We ran GGA-PBEsol on Mo2Ga2C (molybdenum gallium carbide) (P6_3/mmc) (remark: without LO-TO splitting) and found that its highest Γ-point phonon frequency is 649 1/cm.

When Ca2GeS3 (P-3m1) is calculated with PET-MAD-S 1.6 (machine-learned potential) (remark: without LO-TO splitting), the highest Γ-point phonon frequency is 317 1/cm.

We ran GGA-PBEsol on LaPtNiSn intermetallic (R3m) (remark: without LO-TO splitting) and found that its highest Γ-point phonon frequency is 208 1/cm.

When BaCa2SeO6 (R-3) is calculated with PBE0 (remark: without LO-TO splitting), the highest Γ-point phonon frequency is 716 1/cm.

When Ba3SrTa2S9 (barium strontium tantalum sulfide) (P-3m1) is calculated with GGA-PBEsol (remark: without LO-TO splitting), the highest Γ-point phonon frequency is 449 1/cm.

When Mo2PtAg intermetallic (Pmm2) is calculated with EAM (force field) (remark: without LO-TO splitting), the highest Γ-point phonon frequency is 198 1/cm.

When tetragonal yttrium dicarbide (I4/mmm) (+2% equibiaxial strain in (001)) is calculated with HSE (remark: without LO-TO splitting), the highest Γ-point phonon frequency is 1725 1/cm.

When Sr3PBr3 (Pm-3m) is calculated with PET-OMAD-S+D3(BJ) (machine-learned potential) (remark: without LO-TO splitting), the highest Γ-point phonon frequency is 203 1/cm.

We ran GGA-PBEsol on aluminum nitride (AlN) (F-43m) (external pressure of 1.5 GPa) (remark: without LO-TO splitting) and found that its highest Γ-point phonon frequency is 659 1/cm. In the lab, AlN (F-43m) shows a highest zone-centre phonon of 646 cm⁻¹ (film, infrared spectroscopic ellipsometry).

When manganese metasilicate (MnSiO3) (Pmma) (lattice fixed to that of CuSiO3) is calculated with r2SCAN+rVV10 (remark: without LO-TO splitting), the highest Γ-point phonon frequency is 1113 1/cm.

We ran GGA-PBEsol on In3GaSb4 (Amm2) (remark: without LO-TO splitting) and found that its highest Γ-point phonon frequency is 193 1/cm.

We ran GGA-PBEsol on Pt7Cu intermetallic (Fm-3m) (remark: without LO-TO splitting) and found that its highest Γ-point phonon frequency is 212 1/cm.

When Ag2HgSiSeTe3 (Cm) is calculated with HSE (remark: without LO-TO splitting), the highest Γ-point phonon frequency is 410 1/cm.

We ran GGA-PBEsol on Cu4PtAl5 intermetallic (P4/mmm) (remark: without LO-TO splitting) and found that its highest Γ-point phonon frequency is 354 1/cm.

We ran r2SCAN+D3(BJ) on B2S2Te9 (C2) (remark: without LO-TO splitting) and found that its highest Γ-point phonon frequency is 544 1/cm.

We ran GGA-PBEsol on MgZn4SeTe4 (R3m) (external pressure of 4 GPa) (remark: without LO-TO splitting) and found that its highest Γ-point phonon frequency is 325 1/cm.

When CaAgI2Br (C2) is calculated with r²SCAN (remark: without LO-TO splitting), the highest Γ-point phonon frequency is 184 1/cm.

When ordered Cd0.4Hg0.6S (R3m) is calculated with Stillinger-Weber (force field) (remark: without LO-TO splitting), the highest Γ-point phonon frequency is 369 1/cm.

When magnesium selenate (MgSeO4) (I-4) (-0.75% equibiaxial strain in (001)) is calculated with GGA-PBEsol (remark: without LO-TO splitting), the highest Γ-point phonon frequency is 885 1/cm.

When GaGeP (P3m1) ([0001], [11-20] shear strain component = +4.5%) is calculated with HSE (remark: without LO-TO splitting), the highest Γ-point phonon frequency is 384 1/cm.

When magnesium peroxide (MgO2) (Pa-3) (-1.5% equibiaxial strain in (001)) is calculated with GAM (remark: without LO-TO splitting), the highest Γ-point phonon frequency is 868 1/cm.

When NbMo4Si (Amm2) (+2% uniaxial strain along [001]) is calculated with r²SCAN (remark: without LO-TO splitting), the highest Γ-point phonon frequency is 317 1/cm.

We ran HSE on SrSb2HfO6 (R3) (remark: without LO-TO splitting) and found that its highest Γ-point phonon frequency is 736 1/cm.

When SnGe (I212121) is calculated with r²SCAN (remark: without LO-TO splitting), the highest Γ-point phonon frequency is 247 1/cm.